First-principles data

La6ZnGeC2 (P4/mmm, #123); SevenNet-l3i5 (machine-learned potential); lowest optical-branch frequency at the BZ center (negative for an imaginary mode): -72.01 cm⁻¹
PbSiGe2 (P3m1), on the lattice of SnSiGe2; GGA-PBE; lowest optical-branch frequency at the BZ center (negative for an imaginary mode): 26.67 cm⁻¹
TaNbN2 (P-6, #174); MACE-MPA-0 (machine-learned potential); lowest optical-branch frequency at the BZ center (negative for an imaginary mode): -41.78 cm⁻¹
1T-HfS2 (P-3m1), -2.4% biaxial strain in the (0001) plane; PBE+D3(BJ); lowest optical-branch frequency at the BZ center (negative for an imaginary mode): 154.4 cm⁻¹; mean clamped-ion dielectric constant: 10.00; long-wavelength refractive index n∞ averaged over polarisation directions: 3.163; vs expt.: unstrained HfS2 (P-3m1): electronic permittivity = 6.3 (in the basal plane, FTIR micro-reflectance), refractive index = 2.49
half-Heusler lithium zinc arsenide; GGA-PBEsol; lowest optical-branch frequency at the BZ center (negative for an imaginary mode): 182.8 cm⁻¹
CdNiCl4 (C2/m), +2.4% uniaxial strain along [010], other dimensions held; rVV10; lowest optical-branch frequency at the BZ center (negative for an imaginary mode): 72.70 cm⁻¹
PbBrI (P3m1, #156); rev-vdW-DF2; lowest optical-branch frequency at the BZ center (negative for an imaginary mode): 62.03 cm⁻¹
Ge3Si (P-3m1, #164), uniaxially strained by +1.6% along [0001], zero transverse strain; GGA-PBE; lowest optical-branch frequency at the BZ center (negative for an imaginary mode): 55.58 cm⁻¹
HgPbSTe (R3m, #160), in the CdPbSTe lattice; DFT-LDA; lowest optical-branch frequency at the BZ center (negative for an imaginary mode): 65.72 cm⁻¹
Ti3NiSi8 (Pm-3m); DFT-LDA; lowest optical-branch frequency at the BZ center (negative for an imaginary mode): -71.78 cm⁻¹
Zr3NbMo2N6 (Cm, #8); PET-MAD-S 1.6 (machine-learned potential); lowest optical-branch frequency at the BZ center (negative for an imaginary mode): 125.3 cm⁻¹
SiGe (P-3m1, #164), uniaxially strained by -4.5% along [0001], zero transverse strain; GFN1-xTB (tight binding); lowest optical-branch frequency at the BZ center (negative for an imaginary mode): 38.50 cm⁻¹